First-principles data

compound & space group & system & functional & remark & result & observed \\
\hline
YIn₂GaO₆ & R3 & - & DFT-PBEsol & - & formation enthalpy -2.20 eV atom⁻¹ & - \\
Ba₂PNbO₆ & P4/mmm & - & SCAN & - & mean density of states in a window of roughly ±0.2 eV centred on E_F 0.061 states/eV per atom & - \\
ordered Ba₀.₅Sr₀.₅Al₄ & Cmmm & [100] axis strained by +1.6%, remaining dimensions unchanged & DFT-PBE & - & strain energy per atom 1.777 meV per atom; σ (uniaxial, tension positive) 1.498 GPa & - \\
β-GaSe & P6₃/mmc & (0001) plane strained biaxially by +1.6%, remaining dimensions unchanged & PBE+D3(BJ) & without LO-TO splitting & ω_max(Γ) 299 cm^-1 & unstrained GaSe (hexagonal layered (beta), P63/mmc): highest zone-centre phonon = 306.4 cm⁻¹ (single crystal, Raman scattering) \\
Ga₂InB₃Sb₆ & P3m1 & - & PET-OMAD-S (machine-learned potential) & doubtful: it includes the strain energy of another functional's geometry & formation enthalpy 0.31 eV atom⁻¹ & - \\
Al4PAs3 & Amm2 & - & PET-MAD-S 1.6 (machine-learned potential) & - & G_H 41.69 GPa; isotropic Young's modulus in the Voigt–Reuss–Hill (VRH) scheme 104.4 GPa; polycrystalline Poisson's ratio ν (Hill average) 0.253; empirical Vickers hardness estimate 6.295 GPa; longitudinal sound velocity v_l (polycrystalline) 6.102 km/s; transverse elastic wave velocity in the polycrystal 3.511 km/s & - \\
AlB5As6 & P-62m & - & HSE03 & - & calculated band gap 0.73 eV & - \\
Fe5Ni & Cmmm & +4.5% shear strain between [100] and [010] & DFT-PBE & - & total magnetic moment per atom 2.25 μ_B/atom & - \\
TiIr₂PtSi₄ & Pm & uniaxial [010] strain of -3% & DFT-PBEsol & - & mean density of states in a window of roughly ±0.2 eV centred on E_F 0.483 states/eV per atom; strain energy per atom 3.343 meV per atom; σ (uniaxial, tension positive) -2.251 GPa & - \\
ZrSi₄C₃Ge₂ & R3m & at a pressure of 9 GPa & DFT-PBEsol & doubtful: the cells may differ in a second way, such as a distortion that only some of them made, so their differences needn't come from the stated change & mean density of states in a window of roughly ±0.2 eV centred on E_F 0.364 states/eV per atom & - \\
Ti4S5TeSe2 & Cm & - & PET-OMat-S (machine-learned potential) & - & G_H 21.63 GPa; isotropic Young's modulus in the Voigt–Reuss–Hill (VRH) scheme 55.20 GPa; polycrystalline Poisson's ratio ν (Hill average) 0.276; longitudinal sound velocity v_l (polycrystalline) 4.144 km/s; transverse elastic wave velocity in the polycrystal 2.304 km/s; Debye characteristic temperature from elastic data 274.1 K & - \\
Hf4ZrW3C8 & Cm & +2.4% biaxial strain in the (001) plane & DFT-PBEsol & - & mean density of states in a window of roughly ±0.4 eV centred on E_F 0.273 states/eV per atom; direction-averaged in-plane stress σ_ip (positive for tension) 13.52 GPa & - \\